Computed values

r2SCAN+rVV10 predicts that Na2WTcO6 (sodium tungsten technetium oxide) in P2_1/c has a formation energy of -2.14 eV per atom.
r2SCAN+U predicts that Rb2LiTiF6 (rubidium lithium titanium fluoride) in Fm-3m has a formation energy of -3.38 eV per atom.
DD-RSH-CAM with spin-orbit coupling predicts that MgBrCl (magnesium chloride bromide) in P2_1/c has a calculated excess of the least direct gap over the band gap by DD-RSH-CAM of 0.00 eV.
HSE06 hybrid DFT gives Rb2PbAs2 (rubidium lead arsenide) in Ibam a calculated band gap of 1.16 eV.
r2SCAN meta-GGA gives La2FeSb4 (lanthanum iron antimonide) in P-42_1m a volume of 28.6 Å³ per atom.
r2SCAN meta-GGA gives Cs3Au3As2 (cesium gold arsenide) in Cmce a density of 6.68 g/cm³, an energy above competing phases of -54 meV/atom and a cohesive energy of 2.86 eV/atom.
DFT (PBE) gives Mn2CrSbO6 in R3 a formation energy of -1.51 eV per atom.
r2SCAN+rVV10 gives KAg(NO3)2 (silver potassium nitrate) in R-3 a volume of 14.4 Å³ per atom. When KAg(NO3)2 (P21/c) is measured, the volume is 14.08 Å³/atom (diffraction).